Calculated properties

rhombohedral antimony [R-3m], (11-20) plane strained biaxially by -1% by PBEsol (remark: doubtful: the k-mesh, or the interpolation on it, may be too coarse) -> D(E) averaged from about 0.2 eV below to about 0.2 eV above E_F 0.083 states/eV per atom
Hg3SeTe2 [I-4m2], -0.75% [100] uniaxial strain by Stillinger-Weber (force field) -> lowest zone-center optical phonon frequency (negative if imaginary) 45.22 cm-1
BaMgAlSn2 intermetallic [I-4m2] by SevenNet-0 (machine-learned potential) -> lowest zone-center optical phonon frequency (negative if imaginary) 38.73 cm-1
Co2GeS4 [I-42m] by HSE06 (remark: doubtful: it includes the strain energy of another functional's geometry) -> formation energy per atom -0.7 eV per atom
ZnCd2C3N6 [C2/m], at 16 GPa by PET-MAD-S 1.6 (machine-learned potential) -> lowest zone-center optical phonon frequency (negative if imaginary) 66.42 cm-1
NaLi2AgSr2S4 [Cm] by PBEsol -> incompressibility 48 GPa
IrRh4Al5 intermetallic [P4/m] by mBEEF -> D(E) averaged from about 0.2 eV below to about 0.2 eV above E_F 0.255 states/eV per atom
YCo2BSi [I4mm] by HSE06 (remark: without LO-TO splitting) -> maximum zone-center phonon frequency (no LO-TO splitting) 491 cm-1
hexagonal-diamond germanium [P63/mmc] by PET-MAD-S 1.6 (machine-learned potential) -> cell volume per atom 23 Å³/atom; vs measured: Ge (Fd-3m): volume 22.64 Å³/atom (298 K, diffraction)
Pb4ZnS4Se [R3m] by r2SCAN+rVV10 -> calculated minimum direct band gap 1.451 eV
K2Li2SeTe [P4mm] by r2SCAN -> formation energy per atom -1.3 eV per atom
indium aluminum arsenide In4AlAs5 [R3m] by PBEsol -> cell volume per atom 27 Å³/atom